DFT results

ordered In<sub>0.5</sub>Al<sub>1.5</sub>O<sub>3</sub> (space group R3, no. 146)
functional: MACE-MPA-0+D3(BJ) (machine-learned potential)
elastic constant C44: 106.2 GPa
highest zone-centre vibration of the computed cell: 713.3 cm⁻¹
Poisson's ratio (Hill average): 0.271
longitudinal speed of sound in a polycrystal: 8.470 km/s
transverse speed of sound in a polycrystal: 4.750 km/s
elastic Debye temperature: 742.6 K

ordered GaAs<sub>0.8</sub>Sb<sub>0.2</sub> (space group R3m, no. 160)
functional: PET-MAD-S 1.6+D3(BJ) (machine-learned potential)
elastic constant C44: 34.59 GPa

In<sub>4</sub>Ga<sub>4</sub>As<sub>4</sub>BiSb<sub>3</sub> (space group R3m, no. 160)
functional: PET-OMat-S (machine-learned potential)
elastic constant C44: 21.81 GPa
highest zone-centre vibration of the computed cell: 227.1 cm⁻¹
energy of mixing from InGaAsBi and InGaAsSb in the R3m structure: 1.082 meV/atom
Poisson's ratio (Hill average): 0.260
longitudinal speed of sound in a polycrystal: 3.750 km/s
transverse speed of sound in a polycrystal: 2.136 km/s

Cd<sub>2</sub>Zn<sub>3</sub>S<sub>3</sub>Te<sub>2</sub> (space group R3m, no. 160)
functional: PET-OMat-S (machine-learned potential)
elastic constant C44: 18.55 GPa
Poisson's ratio (Hill average): 0.320
longitudinal speed of sound in a polycrystal: 3.883 km/s
transverse speed of sound in a polycrystal: 1.997 km/s
elastic Debye temperature: 224.2 K

TiCrSe<sub>2</sub> (space group P-3m1, no. 164)
functional: PET-OMat-S (machine-learned potential)
elastic constant C44: 69.18 GPa
Poisson's ratio (Hill average): 0.235
longitudinal speed of sound in a polycrystal: 4.726 km/s
transverse speed of sound in a polycrystal: 2.783 km/s
elastic Debye temperature: 350.7 K

CoCuAl (space group F-43m, no. 216)
functional: DFT (PBE)
elastic constant C44: 2.96 GPa
largest spin moment on one atom: 0.687 μB
transverse speed of sound in a polycrystal: 0.779 km/s

Pb4TeSe3 (space group R3m)
functional: PET-MAD-S 1.6 (machine-learned potential)
elastic constant C44: 13.09 GPa
Poisson's ratio (Hill average): 0.285
longitudinal speed of sound in a polycrystal: 2.113 km/s
transverse speed of sound in a polycrystal: 1.158 km/s
elastic Debye temperature: 121.3 K

ZrSiC<sub>2</sub> (space group R3m, no. 160)
functional: PET-OMat-S (machine-learned potential)
remark: doubtful: the cell is unstable against strain in DFT
elastic constant C44: 22.46 GPa
Poisson's ratio (Hill average): 0.342
longitudinal speed of sound in a polycrystal: 7.156 km/s
transverse speed of sound in a polycrystal: 3.508 km/s
elastic Debye temperature: 492.1 K

Hf<sub>6</sub>O (space group P-31c, no. 163)
functional: SevenNet-0 (machine-learned potential)
elastic constant C44: 24.90 GPa
Poisson's ratio (Hill average): 0.390

InGaNAs (space group R3m, no. 160)
functional: PET-MAD-S 1.6 (machine-learned potential)
elastic constant C44: 31.41 GPa

In2SeS (space group P3m1)
functional: PET-OMat-S+D3(BJ) (machine-learned potential)
elastic constant C44: 10.11 GPa

Cd5SeTe4 (space group R3m)
functional: SevenNet-l3i5 (machine-learned potential)
elastic constant C44: 10.55 GPa
Poisson's ratio (Hill average): 0.347
longitudinal speed of sound in a polycrystal: 3.102 km/s
transverse speed of sound in a polycrystal: 1.500 km/s
elastic Debye temperature: 153.3 K

WSiC<sub>2</sub> (space group P6<sub>3</sub>mc, no. 186)
functional: SevenNet-l3i5 (machine-learned potential)
elastic constant C44: 51.92 GPa

ordered Cd<sub>0.2</sub>Hg<sub>0.8</sub>Te (space group I-4m2, no. 119)
functional: PBEsol+D3
remark: doubtful
elastic constant C44: 16.68 GPa
Poisson's ratio (Hill average): 0.391
longitudinal speed of sound in a polycrystal: 2.942 km/s
transverse speed of sound in a polycrystal: 1.247 km/s
elastic Debye temperature: 129.1 K

In5Sb4Bi (space group R3m)
functional: SevenNet-l3i5 (machine-learned potential)
elastic constant C44: 10.50 GPa

Mg<sub>2</sub>HfSnO<sub>6</sub> (space group R3, no. 146)
functional: SevenNet-0 (machine-learned potential)
elastic constant C44: 82.78 GPa
highest zone-centre vibration of the computed cell: 682.1 cm⁻¹
Poisson's ratio (Hill average): 0.283
longitudinal speed of sound in a polycrystal: 6.447 km/s
transverse speed of sound in a polycrystal: 3.544 km/s
elastic Debye temperature: 519.0 K

TiMoN<sub>2</sub> (space group P-3m1, no. 164)
functional: SevenNet-l3i5 (machine-learned potential)
elastic constant C44: 59.19 GPa

Ni<sub>2</sub>AuSn (space group Fm-3m, no. 225)
functional: DFT (PBE)
elastic constant C44: 63.19 GPa

NiAgIn<sub>4</sub> (space group I422, no. 97)
functional: MACE-MPA-0 (machine-learned potential)
elastic constant C44: 10.37 GPa

Sn2Ge3Si7 (space group P3m1)
functional: GFN1-xTB (tight binding)
elastic constant C44: 28.65 GPa
Poisson's ratio (Hill average): 0.300
Vickers hardness (empirical estimate): 5.140 GPa

TaMoN<sub>2</sub> (space group P-3m1, no. 164)
functional: PET-OMat-S (machine-learned potential)
elastic constant C44: 269.0 GPa

BiSb<sub>3</sub>Se<sub>6</sub> (space group R3m, no. 160)
functional: DFT-LDA
elastic constant C44: 36.29 GPa
Poisson's ratio (Hill average): 0.241

GaAl4P5 (space group I-4)
functional: GFN1-xTB (tight binding)
elastic constant C44: 46.09 GPa
highest zone-centre vibration of the computed cell: 386.1 cm⁻¹
Poisson's ratio (Hill average): 0.262
Vickers hardness (empirical estimate): 5.467 GPa
longitudinal speed of sound in a polycrystal: 6.631 km/s
transverse speed of sound in a polycrystal: 3.764 km/s

PbGeCSi (space group R3m, no. 160)
functional: PET-OMat-S (machine-learned potential)
elastic constant C44: 24.36 GPa

CsAgO (space group I4/mmm, no. 139)
functional: DFT (PBEsol)
elastic constant C44: 5.37 GPa
Poisson's ratio (Hill average): 0.337
longitudinal speed of sound in a polycrystal: 2.597 km/s
transverse speed of sound in a polycrystal: 1.288 km/s
elastic Debye temperature: 144.8 K

chalcopyrite CuInSe2 (space group I-42d)
functional: DFT-LDA
remark: doubtful
elastic constant C44: 34.01 GPa
Poisson's ratio (Hill average): 0.343
longitudinal speed of sound in a polycrystal: 4.120 km/s
transverse speed of sound in a polycrystal: 2.013 km/s
elastic Debye temperature: 234.6 K
measured: Poisson's ratio = 0.35 (polycrystal, 295 K, from pulse-echo speeds of sound), longitudinal speed of sound = 4.143 km/s (polycrystal, 295 K, ultrasonic pulse-echo), transverse speed of sound = 1.982 km/s (polycrystal, 295 K, ultrasonic pulse-echo), Debye temperature = 218 K (chalcopyrite)

Ag4TiS4 (space group I-42m)
functional: PET-MAD-S 1.6 (machine-learned potential)
elastic constant C44: 7.15 GPa
Poisson's ratio (Hill average): 0.358
longitudinal speed of sound in a polycrystal: 3.528 km/s
transverse speed of sound in a polycrystal: 1.659 km/s
elastic Debye temperature: 198.2 K

WMoPt3Al7 (space group P312)
functional: PET-OMAD-S (machine-learned potential)
elastic constant C44: 67.77 GPa
Poisson's ratio (Hill average): 0.300

Pb<sub>3</sub>Cd<sub>2</sub>SeTe<sub>4</sub> (space group R-3m, no. 166)
functional: MACE-MPA-0 (machine-learned potential)
elastic constant C44: 17.92 GPa

AgInTe2 (space group P-4m2)
functional: r2SCAN meta-GGA
elastic constant C44: 19.07 GPa
Poisson's ratio (Hill average): 0.350
longitudinal speed of sound in a polycrystal: 3.227 km/s
transverse speed of sound in a polycrystal: 1.548 km/s
elastic Debye temperature: 159.9 K
measured: AgInTe2 (I-42d): longitudinal speed of sound = 3.12 km/s (at room temperature, by ultrasonic pulse-echo, on a polycrystal), transverse speed of sound = 1.504 km/s (polycrystal, 295 K, ultrasonic pulse-echo), Debye temperature = 156 K (calorimetric, low-temperature heat capacity)

TlGaTe<sub>2</sub> (space group I4/mcm, no. 140)
functional: BLYP
elastic constant C44: 8.91 GPa
Poisson's ratio (Hill average): 0.293
longitudinal speed of sound in a polycrystal: 2.325 km/s
transverse speed of sound in a polycrystal: 1.258 km/s
elastic Debye temperature: 126.6 K
measured: Debye temperature = 155 K (TlSe type)

HfTi2N3 (space group P-3m1)
functional: PET-MAD-S 1.6 (machine-learned potential)
elastic constant C44: 183.7 GPa
Poisson's ratio (Hill average): 0.239
longitudinal speed of sound in a polycrystal: 7.139 km/s
transverse speed of sound in a polycrystal: 4.181 km/s
elastic Debye temperature: 634.6 K